First-principles data

| Formula | Symmetry | System | measured | Theory | Theoretical minimum direct band gap [eV] |
|---|---|---|---|---|---|
| Al2As3Ga | P3m1, trigonal | (11-20) slab, 4.0 Å thick film | - | HSE06@PBE | 2.684 |
| ClCuSe2 | P21/c, monoclinic | atomically thin sheet, 5-layer slab | bulk ClCuSe2 (P21/c): band gap = 1.45 eV | HISS+SOC | 2.038 |